Simulation summary

At the revPBE0 level, BeCdSeTe in No. 25 shows a calculated lowest direct band-gap energy E_dir of 2.586 eV. According to optB88-vdW, ordered Mg0.25Cd0.25Zn0.5S in No. 160 has a calculated lowest direct band-gap energy E_dir of 1.591 eV. At the PBEsol level, GeSi2 in P-3m1 (at 0.5 GPa) shows a calculated lowest direct band-gap energy E_dir of 1.162 eV. At the r2SCAN level, ordered BiAl0.75Ga0.25O3 in No. 2 shows a calculated lowest direct band-gap energy E_dir of 3.273 eV. According to PBEsol, ordered Mg0.5Cd0.5GeP1.5As0.5 in No. 1 (under uniaxial strain of +3% in the [010] direction) has a calculated lowest direct band-gap energy E_dir of 0.935 eV. According to LDA, CaGaAlSe2S2 in P21 (+0.8% biaxial strain in the (010) plane) has a calculated lowest direct band-gap energy E_dir of 1.159 eV. According to rVV10, Au4H4SeS3 in Cm (-2.4% biaxial strain in the (100) plane) has a calculated lowest direct band-gap energy E_dir of 1.570 eV. According to HSE06, PbAg2O2 in No. 15 has a calculated lowest direct band-gap energy E_dir of 2.679 eV. According to DD-r2SCANH+SOC, ScLaO3 in No. 187 has a calculated lowest direct band-gap energy E_dir of 4.573 eV. Experiment gives ScLaO3 (Pnma) a band gap of 6.0 eV (onset of optical conductivity). According to GW (G₀W₀@PBEsol), ordered Rb0.5K1.5ZnAsH in No. 6 has a calculated lowest direct band-gap energy E_dir of 2.651 eV. According to r2SCAN+D3(BJ), Hf2ZrGeO8 in C222 has a calculated lowest direct band-gap energy E_dir of 4.558 eV. At the r2SCAN level, YHfNbO6 in P-31c (on the lattice of LaHfNbO6) shows a calculated lowest direct band-gap energy E_dir of 3.998 eV. At the HSE03 level, PbCd5Se6 in C2/m (on the lattice of PbSn5Se6) (remark: doubtful: a control may not isolate what it is meant to, or may not be quite as described) shows a calculated lowest direct band-gap energy E_dir of 1.672 eV. According to revTPSS, Hg3BeTe4 in No. 115 (remark: doubtful: the gap is so narrow that the bands may be crossed or inverted) has a calculated lowest direct band-gap energy E_dir of 0.024 eV. At the LDA level, ordered AlAs0.8Sb0.2 in No. 44 shows a calculated lowest direct band-gap energy E_dir of 0.788 eV. At the GW (G₀W₀@HSE06) level, CdSiP2 in I-42d (at 0.5 GPa) shows a calculated lowest direct band-gap energy E_dir of 2.036 eV. Experimentally, CdSiP2 (I-42d) at ambient pressure has a smallest direct gap of 2.65 eV (298 K). At the DD-RSH-CAM level, HfCd2O4 in No. 12 (+0.75% isotropic strain within the (001) plane) shows a calculated lowest direct band-gap energy E_dir of 4.309 eV. According to r2SCAN+rVV10, WSTe in No. 160 (2 GPa) has a calculated lowest direct band-gap energy E_dir of 1.663 eV. According to GW (G₀W₀@HSE06), ordered Sc0.5In0.25Al0.25N in No. 6 (+1.5% (010) biaxial strain, out-of-plane dimension fixed) has a calculated lowest direct band-gap energy E_dir of 3.133 eV. According to HSE06, GaNaI4 in No. 82 has a calculated lowest direct band-gap energy E_dir of 4.121 eV. According to HSE06, CsHF in No. 12 (under uniaxial strain of +0.75% in the [100] direction) has a calculated lowest direct band-gap energy E_dir of 7.363 eV. According to HSE06, ordered In0.75Al0.25As in No. 38 (keeping the In3AlP4 lattice) has a calculated lowest direct band-gap energy E_dir of 1.507 eV. According to revPBE0, CuBiO2 in C2/m has a calculated lowest direct band-gap energy E_dir of 3.536 eV. At the HSE06 level, Cu3TaS2Te2 in Cmm2 shows a calculated lowest direct band-gap energy E_dir of 2.472 eV.